* RbAg₃Te₂ (C2/m, #12): HSE06 Voigt–Reuss–Hill shear modulus 5.54 GPa, E_VRH 13.89 GPa, νH 0.254, vL (polycrystal) 1.874 km s⁻¹, polycrystalline transverse sound velocity 1.076 km s⁻¹, θD^el 105.4 K
* KZnSb (P6̄m2, #187): r²SCAN+SOC V/N 31.5 Å³ per atom [expt.: KZnSb (P63/mmc): volume 31.24 Å³/atom (diffraction)]
* BiF₂Cl (Cmcm, #63), (001) surface, 10.8 Å thick film: HSE06 theoretical direct band gap 4.665 eV
* TeAsI (P2₁/m, #11), 2D sheet, thickness 1 layer: evGW0@r²SCAN theoretical direct band gap 2.265 eV
* LaTi₇Ni₄ (Cm, #8), closely spaced dopants: r²SCAN electronic density of states near the Fermi level (within about 0.4 eV) 1.160 states/eV per atom, E_int of the pair (< 0 for attraction) -0.866 eV
* Al₄Hf₂ZrC₆ (R3m, #160), B on the C site (site 2 of 6), substituted fraction x = 1/24: r²SCAN+SOC (remark: doubtful: it includes the strain energy of another functional's geometry) substitutional energy 2.35 eV
* CdS (R3m), neutral S vacancy (site 3 of 3), 24-atom cell: r²SCAN average outward displacement of the defect's nearest neighbors -0.239 Å, maximum host-atom displacement 0.638 Å
* SnWMoS₆ (Cm, #8), 2D sheet, number of layers: 2: LDA E_vac − E_CBM 5.26 eV
* Au₂AgCuIn (R3m, #160): PET-MAD-S 1.6 (machine-learned potential) (remark: without LO-TO splitting) highest Γ-point phonon frequency 195 cm⁻¹
* indium(II) telluride (Fm3̄m, #225), Bi on the In site, substituted fraction x = 1/16: MS-PBEl electronic density of states near the Fermi level (within about 0.4 eV) 0.445 states/eV per atom
* Sc₃Rh₂In₃ (P6̄2m, #189), (101̄0) surface, 12.8 Å thick film: HSE06 (remark: doubtful: it includes the strain energy of another functional's geometry) surface energy σ 1.51 J/m2
* CaFePN (P4/nmm, #129), (100) surface, 3.6 Å thick film: r²SCAN+SOC electronic density of states near the Fermi level (within about 0.2 eV) 0.331 states/eV per atom, largest single-site spin moment (m_max) 2.182 μ_B, largest orbital moment magnitude on any atom 0.047 μ_B
* spinel Mg₂VO₄, Br on the O site, substituted fraction x = 1/16: r²SCAN electronic density of states near the Fermi level (within about 0.4 eV) 0.187 states/eV per atom, spin polarization ratio near the Fermi energy 99.97 %, total spin moment per cell 5 μ_B, largest single-site spin moment (m_max) 1.428 μ_B
* indium gallium zinc oxide (R3m, #160), Au on the Zn site, substituted fraction x = 1/4: r²SCAN+rVV10 substitutional energy 5.21 eV
* cadmium orthosilicate (Fddd, #70), (001) surface, 5.9 Å thick film: r²SCAN VBM depth below vacuum 7.02 eV
* Zr₃Ag (Pm3̄n, #223): vdW-DF2 electronic density of states near the Fermi level (within about 0.4 eV) 1.204 states/eV per atom